DFT results

GaAlAs2 [P3m1]
functional: r2SCAN meta-GGA
mass per unit volume: 4.483 g/cm³
average nearest-neighbor distance: 2.454 Å
lattice parameter along the a axis: 4.000 Å
unit-cell parameter c: 6.589 Å
⟨dNN⟩ (As site, 4-fold coordination): 2.457 Å

NbSi7C8 [Cm]
functional: r2SCAN meta-GGA
mass per unit volume: 3.694 g/cm³
average nearest-neighbor distance: 1.897 Å
lattice parameter along the a axis: 21.34 Å
lattice constant b: 3.102 Å
unit-cell parameter c: 5.414 Å
angle between the a and c axes of the conventional cell: 104.6 °

Mn2ZnS3 [C2/m], ordered, space group C2/m
functional: DFT (PBEsol)
remark: not the ground state
mass per unit volume: 4.785 g/cm³
average nearest-neighbor distance: 2.495 Å
lattice parameter along the a axis: 6.118 Å
lattice constant b: 10.59 Å
unit-cell parameter c: 6.165 Å
angle between the a and c axes of the conventional cell: 109.4 °

Li4Br3Cl [Pm-3m]
functional: DFT (PBE)
mass per unit volume: 3.140 g/cm³
average nearest-neighbor distance: 2.716 Å
lattice parameter along the a axis: 5.431 Å
⟨dNN⟩ (Li site, 6-fold coordination): 2.716 Å

BaO [P4/nmm]
functional: r2SCAN+rVV10
mass per unit volume: 6.446 g/cm³
average nearest-neighbor distance: 2.581 Å
lattice parameter along the a axis: 4.645 Å
unit-cell parameter c: 3.661 Å
⟨dNN⟩ (Ba site, 4-fold coordination): 2.581 Å
experiment: BaO (rock salt, Fm-3m): density 5.992 g/cm³ (298 K, X-ray density)

rock-salt LiCl [Fm-3m], +0.8% uniaxial strain along [001]
functional: DFT (PBEsol)
mass per unit volume: 2.163 g/cm³
average nearest-neighbor distance: 2.526 Å
shortest center-to-vertex distance in the Cl coordination polyhedron: 2.526 Å
maximum first-shell bond length around chlorine: 2.551 Å
strain averaged over the two transverse directions: -0.193 %
experiment: unstrained LiCl (Fm-3m): density 2.068 g/cm³ (single crystal, 295 K)

Rb6ScAlO6 [Cm]
functional: DFT (PBE)
mass per unit volume: 3.742 g/cm³
average nearest-neighbor distance: 2.283 Å
lattice parameter along the a axis: 7.399 Å
lattice constant b: 11.86 Å
unit-cell parameter c: 7.055 Å
angle between the a and c axes of the conventional cell: 102.6 °

WTaSe4 [P-3m1]
functional: rVV10
mass per unit volume: 8.498 g/cm³
average nearest-neighbor distance: 2.603 Å
lattice parameter along the a axis: 3.426 Å
unit-cell parameter c: 26.18 Å
⟨dNN⟩ (Se site, 3-fold coordination): 2.603 Å
experiment: W0.50Ta0.50Se2 (alloy, CdCl2 type, R-3m): density 8.999 g/cm³ (powder, X-ray density)

AuSb3 [I4/mmm]
functional: DFT (PBEsol)
mass per unit volume: 9.708 g/cm³
average nearest-neighbor distance: 3.093 Å
lattice parameter along the a axis: 4.374 Å
unit-cell parameter c: 10.06 Å
⟨dNN⟩ (Sb site, 12-fold coordination): 3.252 Å

HfTiSe2Te2 [P3m1]
functional: r2SCAN+rVV10
mass per unit volume: 6.665 g/cm³
average nearest-neighbor distance: 2.681 Å
lattice parameter along the a axis: 3.767 Å
unit-cell parameter c: 12.97 Å
⟨dNN⟩ (Ti site, 6-fold coordination): 2.682 Å

double perovskite Sr2AlTaO6 [Fm-3m]
functional: DFT (PBEsol)
mass per unit volume: 6.764 g/cm³
average nearest-neighbor distance: 2.084 Å
lattice parameter along the a axis: 7.778 Å
⟨dNN⟩ (Sr site, 12-fold coordination): 2.750 Å
experiment: a = 7.795 Å (polycrystal)

LaTiO3 [P3m1]
functional: DFT (PBEsol)
mass per unit volume: 6.054 g/cm³
average nearest-neighbor distance: 2.148 Å
lattice parameter along the a axis: 3.629 Å
unit-cell parameter c: 5.645 Å
⟨dNN⟩ (Ti site, 4-fold coordination): 2.061 Å

FePb2 [P42/mnm]
functional: DFT (PBEsol)
mass per unit volume: 11.05 g/cm³
average nearest-neighbor distance: 2.573 Å
lattice parameter along the a axis: 6.464 Å
unit-cell parameter c: 3.384 Å
⟨dNN⟩ (Pb site, 3-fold coordination): 2.603 Å

MgLaYO4 [I4mm]
functional: DFT (PBEsol)
mass per unit volume: 5.965 g/cm³
average nearest-neighbor distance: 2.063 Å
lattice parameter along the a axis: 3.818 Å
unit-cell parameter c: 12.07 Å
d_avg (Y site to first-shell neighbours): 2.208 Å

GeAl2HfO6 [P4/mmm]
functional: DFT (PBE)
mass per unit volume: 6.704 g/cm³
average nearest-neighbor distance: 1.980 Å
lattice parameter along the a axis: 3.656 Å
unit-cell parameter c: 7.432 Å
⟨dNN⟩ (Ge site, 12-fold coordination): 2.718 Å

YTaO4 [Pmn21]
functional: DFT (PBEsol)
mass per unit volume: 4.258 g/cm³
average nearest-neighbor distance: 1.938 Å
lattice parameter along the a axis: 3.985 Å
lattice constant b: 6.556 Å
unit-cell parameter c: 9.967 Å
⟨dNN⟩ (Y site, 5-fold coordination): 2.185 Å
experiment: YTaO4 (phase not stated): density 7.5 g/cm³ (Nb-activated phosphor)